Simulation summary

When Sn₃TiS₅Se₃ (P3m1, trigonal) ([11̄00] axis strained uniaxially by -1.2%) is calculated with PET-OMAD-S+D3(BJ) (machine-learned potential), the energy relative to the unstrained cell is 1.025 meV/atom and the uniaxial stress, positive in tension is -1.329 GPa. We ran PBE on VTi₂WO₈ (C2/m, monoclinic) (+1% isotropic strain within the (010) plane) and found that its calculated band gap is 0.00 eV. We ran r2SCAN on IrRu₅MoW (Amm2, orthorhombic) and found that its lattice constant a is 4.346 Å, its lattice constant b is 5.482 Å, its lattice constant c is 9.486 Å, its density is 14.36 g/cm³, its mean distance to the nearest neighbour is 2.681 Å and its shortest distance from W to its first shell of neighbours is 2.685 Å. When HfSc3N4 (Pm-3m) (-1.5% uniaxial strain along [001]) is calculated with MACE-MPA-0 (machine-learned potential), the volume is 11.3 Å³/atom. We ran HSE06@PBE on AuLiS (Fddd, orthorhombic) (+1% isotropic strain within the (100) plane) and found that its calculated band gap is 2.14 eV. When Pb2Si6C7Ge (P3m1) (-3.6% biaxial strain in the (0001) plane, other dimensions held) is calculated with LDA, the density of states within about 0.4 eV of the Fermi level is 0.141 states/eV per atom, the energy relative to the unstrained cell is 41.74 meV/atom and the mean in-plane stress, positive in tension is -13.73 GPa. When Al₃B₅N₈ (Pmm2, orthorhombic) is calculated with rev-vdW-DF2, the formation energy is -0.97 eV/atom. When a nanosheet of MoTe₂ is calculated with HSE06@PBE, the calculated band gap is 1.56 eV. We ran r2SCAN on SnGeSb2Te5 (Cm) (+1% uniaxial strain along [001]) and found that its volume is 33.3 Å³/atom. We ran CHGNet 0.3.0 (machine-learned potential) on Bi₂O₂S (I4/mmm, tetragonal) and found that its lowest optical phonon at the zone centre (negative if imaginary) is -80.33 cm⁻¹. When PdCo (P6̄m2, hexagonal) is calculated with PBEsol, the density is 10.75 g/cm³, the mean distance to the nearest neighbour is 2.596 Å, the lattice constant a is 2.652 Å, the lattice constant c is 4.194 Å and the mean distance from the Pd site to its 12 nearest neighbours is 2.624 Å. We ran PBE on γ′-Fe4C (Pm-3m) (spins ferromagnetic) and found that its formation energy is 0.12 eV/atom. We ran PBE+D3(BJ) on LaOBiS₂ (P4/nmm, tetragonal) and found that its lattice constant a is 4.021 Å, its lattice constant c is 13.92 Å, its density is 6.317 g/cm³, its mean distance to the nearest neighbour is 2.521 Å, its shortest distance from S to its first shell of neighbours is 2.501 Å and its longest distance from S to its first shell of neighbours is 2.859 Å. Experimentally, it has a = 4.065, c = 13.861 Å (tetragonal layered, CeOBiS2 type, 300 K, synchrotron powder XRD). When BiVO3 (R3m) is calculated with PBEsol, the magnetic moment is 0.39 μB/atom. When In5AlP6 (P-4m2) is calculated with PBE, the volume is 25.4 Å³/atom. We ran PBEsol on BiSb (R3m) and found that its lattice constant a is 4.425 Å, its lattice constant c is 11.34 Å, its density is 8.566 g/cm³ and its mean distance to the nearest neighbour is 3.004 Å. As measured, BiSb (R-3m) has a density of 8.392 g/cm³ (284.15 K, specific gravity of Bi-Sb alloy). We ran PET-OMat-S (machine-learned potential) on wurtzite CdS (P6₃mc, hexagonal) and found that its energy relative to the R3m (form 1) structure is -0.55 meV/atom. We ran LDA on FeLaO₃ (Pm3̄m, cubic) and found that its magnetic moment is 0.51 μB/atom. Experiment gives FeLaO3 (orthorhombic perovskite, Pnma) a saturation moment per atom of 0.0088 μB (single crystal, in a saturating field, weak ferromagnetic moment of canted antiferromagnet, bulk). We ran PBE on VTi₂HfO₈ (Pmmm, orthorhombic) (uniaxial ε_[001] = +2%, ε_⊥ = 0) (remark: doubtful: the average over energy may be far from the value at the Fermi level itself, and can even change the other way) and found that its density of states within about 0.4 eV of the Fermi level is 0.251 states/eV per atom. When HfTiCN (P4/mmm, tetragonal) (-1% isotropic strain within the (001) plane) is calculated with PBE, the lattice constant a is 3.151 Å, the lattice constant c is 4.426 Å, the density is 9.538 g/cm³, the mean distance to the nearest neighbour is 2.213 Å, the shortest distance from Hf to its first shell of neighbours is 2.213 Å and the longest distance from Hf to its first shell of neighbours is 2.228 Å. When Sc2Ge2S5 (P-3m1) is calculated with r2SCAN (remark: doubtful: it includes the strain energy of another functional's geometry), the formation energy is -1.26 eV/atom. When CrWO₆ (P4/mmm, tetragonal) (constrained to the WMoO₆ lattice) is calculated with PBEsol (remark: doubtful), the mean distance to the nearest neighbour is 1.882 Å and the mean distance from the Cr site to its 6 nearest neighbours is 1.884 Å. When cubic Sn₃Y (constrained to the YPb₃ lattice) is calculated with PBEsol (remark: doubtful), the density of states within about 0.2 eV of the Fermi level is 0.533 states/eV per atom and the mean Fermi velocity is 6.591 10⁵ m/s. When AlLiS₂ (P3m1, trigonal) (+1.5% isotropic strain within the (0001) plane) is calculated with WC, the calculated band gap is 1.33 eV.